Crystal, Symmetry, Method, Result, expt.
karrooite (MgTi₂O₅), -, rev-vdW-DF2, volume 11 Å³ per atom, volume 11.37 Å³/atom (diffraction)
fluorite-type LaH₂, "Fm3̄m, #225", "BEEF-vdW, with its ensemble's spread", formation energy -0.6 eV per atom, "formation enthalpy -201.3 kJ/mol (cubic, 298 K)"
hexagonal SrIn₂As₂, "P6₃/mmc, #194", HSE06+D3, lattice constant a 4.177 Å; lattice constant c 17.894 Å, "a = 4.222, c = 18.11 Å (hexagonal EuIn2P2 type, single crystal, 200 K, single-crystal X-ray diffraction)"
alpha-CdSO4, Pmn21, r2SCANh, computed band gap 5.0 eV, -